DFT results

B4P3N (Imm2) was studied in GFN1-xTB (tight binding), where its average volume per atom equals 14.1 Å^3/atom.

Within HISS, HfIrCuAl (F-43m) is found to have an average volume per atom of 15.2 Å^3/atom.

Co4Zn (I4/m) was studied in DFT (PBEsol), where its average volume per atom equals 10.8 Å^3/atom.

Within PET-OMat-S (machine-learned potential), Ti3Mn2Fe (P4/mmm) is found to have an average volume per atom of 13.2 Å^3/atom.

Y3Ru2In (P4/mmm) was studied in r2SCAN meta-GGA, where its average volume per atom equals 21.9 Å^3/atom.

Within HSE06 hybrid DFT, BaTeS2 (P4mm) is found to have an average volume per atom of 28.4 Å^3/atom.

Within r2SCAN meta-GGA, SrCd2As2O8 (R-3) is found to have an average volume per atom of 12.8 Å^3/atom.

BaSrAu4Ag2Zn4 (C2/m) was studied in r2SCAN meta-GGA, where its average volume per atom equals 21.4 Å^3/atom.

La4Cu3Zn (P4/mmm) (under 8 GPa pressure) was studied in r²SCAN+SOC, where its average volume per atom equals 22.1 Å^3/atom.

Mg3CdSSeTe2 (Cm) (at 1 GPa) was studied in DFT (PBEsol), where its average volume per atom equals 28.2 Å^3/atom.

CuAlSeTe (I2_12_12_1) was studied in vdW-DF2, where its average volume per atom equals 27.3 Å^3/atom.

lithium aluminum iodide (I-4) (biaxial ε∥ = -1.5%, (100) plane) was studied in r2SCAN meta-GGA, where its average volume per atom equals 40.7 Å^3/atom.

Within DFT (PBEsol), Ga4AlN5 (R3m) is found to have an average volume per atom of 11.2 Å^3/atom.

Within HSE06+D3(BJ), platinum(IV) sulfide (P6_3mc) is found to have an average volume per atom of 17.9 Å^3/atom. As measured, PtS2 (P-3m1) has a volume of 18.26 Å³/atom (diffraction).

Within HSE06 hybrid DFT, NbVFe (Imma) (biaxial ε∥ = -1.2%, (010) plane) is found to have an average volume per atom of 13.3 Å^3/atom.

Within r2SCAN meta-GGA, In2Ga2BAs5 (I-4m2) (+1.5% [110] uniaxial strain) is found to have an average volume per atom of 23.1 Å^3/atom.

Within r2SCAN meta-GGA, MgHg3SeTe3 (R3m) is found to have an average volume per atom of 33.2 Å^3/atom.

Within HSE06 hybrid DFT, Al3PAs2 (I-4m2) (-0.8% biaxial strain in the (110) plane) is found to have an average volume per atom of 21.8 Å^3/atom.

CdYSn2 (P4/mmm) was studied in DFT-LDA, where its average volume per atom equals 23.2 Å^3/atom.

Within SCAN+rVV10, Nb8Ir (I4/mmm) is found to have an average volume per atom of 17.2 Å^3/atom.

IrCu (P4mm) was studied in PET-OMat-S (machine-learned potential), where its average volume per atom equals 13.3 Å^3/atom.

wurtzite aluminium antimonide (biaxial ε∥ = +1.5%, (0001) plane) was studied in DFT (PBEsol), where its average volume per atom equals 29.8 Å^3/atom. In experiments on unstrained AlSb (F-43m), the volume is 28.86 Å³/atom (diffraction).

Within LAK, Sc3AlO (Pm-3m) is found to have an average volume per atom of 17.2 Å^3/atom.

eta-Hf3N2 was studied in r²SCAN+D3(BJ), where its average volume per atom equals 13.7 Å^3/atom.